Simulation summary

- antifluorite dimagnesium silicide: B3LYP (remark: without LO-TO splitting) highest zone-center phonon 264 cm⁻¹; vs measured: highest zone-centre phonon 266.9 cm⁻¹ (300 K, infrared-active TO mode)
- trilead tetraoxide [#135]: BLYP formation energy -1.09 eV per atom; vs measured: formation enthalpy -718.6 kJ/mol (298 K, Kubaschewski thermochemical tables)